Computed values

Al₃Cu₃Ir₂ (space group P6̄m2) by GGA-PBE -> mean atomic volume 14.8 Å³/atom
SnGe2SiO8 (space group C2/m), +3% biaxial strain in the (001) plane, other dimensions held by GGA-PBEsol -> calculated minimum vertical band gap 1.392 eV
Ni₅Mn₂Sr₂F₁₈ (space group P1̄) by PBE+U -> magnetic moment per atom 0.15 μB/atom
Hf₂SiC (space group P4/mmm) by GGA-PBE -> θD from elastic constants 399.3 K
MoNbO₅ (space group I4mm) by LDA -> D(E) averaged from about 0.2 eV below to about 0.2 eV above EF 0.280 states/eV per atom
ZnCr2Mn2O8 (space group Cmce) by PBE+U -> lattice parameter a 6.211 Å, lattice parameter b 11.80 Å, cell length c 8.194 Å
HfCo₂Si₂ (space group I4/mmm), biaxially strained by -2.4% in the (001) plane by GGA-PBEsol -> strain along the (001) plane normal 1.844 %
PtIrSi2 (space group Pm) by SCAN -> D(E) averaged from about 0.4 eV below to about 0.4 eV above EF 0.150 states/eV per atom
Bi₂Zn₃S₂Cl₈ (space group C2/m), biaxially strained by -1.5% in the (001) plane by MACE-MPA-0+D3(BJ) (machine-learned potential) -> mean atomic volume 23.3 Å³/atom
Al₆Ni₂WTi₃ (space group P2/m) by GGA-PBE -> mean atomic volume 14.8 Å³/atom
AlB2-type scandium diboride (space group P6/mmm), ε_[112̄0] = +1%, uniaxial by GGA-PBEsol -> cell length c 3.479 Å, volumetric mass density 3.720 g/cm^3, average nearest-neighbor distance 2.037 Å, shortest Sc nearest-neighbour distance 2.506 Å, maximum distance from Sc to its first-shell neighbors 2.516 Å, strain averaged over the two transverse directions -0.117 %; vs measured: unstrained ScB2 (AlB2 type, P6/mmm): a = 3.146, c = 3.517 Å; unstrained ScB2 (hexagonal, P6/mmm): density = 3.67 g/cm³
VW₃S₇Se (space group P3m1) by r2SCAN+rVV10 -> magnetic moment per atom 0.08 μB/atom
TaNbWC3 (space group P-6) by GGA-PBE -> lattice parameter a 5.277 Å, cell length c 2.947 Å, volumetric mass density 11.54 g/cm^3, average nearest-neighbor distance 2.133 Å
ordered Hg₀.₅Zn₀.₅Te (space group P3m1) by WC -> E_form -0.25 eV atom⁻¹
magnesium orthogermanate (Mg₂GeO₄) (space group P3̄m1), biaxially strained by +0.5% in the (0001) plane by HSE06@PBE -> calculated minimum vertical band gap 5.101 eV; vs measured: Mg2GeO4 (spinel, Fd-3m): optical gap = 5.1 eV (film, spectroscopic ellipsometry)
Ga₇N₂P₅ (space group R3m) by GFN1-xTB (tight binding) -> elastic modulus C44 33.27 GPa
PbMgSe₂ (space group P3m1) by PET-OMat-S (machine-learned potential) -> lowest zone-centre optic mode frequency (negative when imaginary) 28.10 1/cm
ordered Mg₀.₂₅Hg₀.₇₅O (space group Pm) by GGA-PBEsol -> mean atomic volume 16.0 Å³/atom
cinnabar-type cadmium telluride by Stillinger-Weber (force field) -> mean atomic volume 32.5 Å³/atom; vs measured: CdTe (F-43m): volume = 34.01 Å³/atom (diffraction)
In2Ga3N5 (space group C2), -1% uniaxial strain along [010] by GGA-PBEsol -> lattice parameter a 10.45 Å, lattice parameter b 4.650 Å, cell length c 7.402 Å, volumetric mass density 6.591 g/cm^3, average nearest-neighbor distance 1.989 Å, shortest Ga nearest-neighbour distance 1.947 Å
beta′-RuNb by GGA-PBEsol -> lattice parameter a 3.028 Å, cell length c 3.367 Å, volumetric mass density 10.44 g/cm^3, average nearest-neighbor distance 2.724 Å, shortest Ru nearest-neighbour distance 2.724 Å, maximum distance from Ru to its first-shell neighbors 3.367 Å; vs measured: a = 3.11 Å (β' martensite, tetragonal, intermediate-temperature phase)
SnAl₂SrO₆ (space group I4̄2m) by r²SCAN -> directional harmonic mean hole mass ⟨1/mh*⟩⁻¹ 1.271 mₑ
rocksalt scandium nitride (space group Fm3̄m) by r²SCAN -> Voigt–Reuss–Hill shear modulus 168.4 GPa, isotropic Young's modulus in the Voigt–Reuss–Hill (VRH) scheme 400.0 GPa, elastic modulus C11 419.3 GPa, elastic modulus C12 110.4 GPa, elastic modulus C44 178.5 GPa
Li₃ScAs₂Mo₂O₁₄ (space group P1̄), lattice parameters set to Li₃AlAs₂Mo₂O₁₄ values by GGA-PBE -> average nearest-neighbor distance 1.793 Å, ⟨d⟩ from the Sc site to its 6 NNs 2.074 Å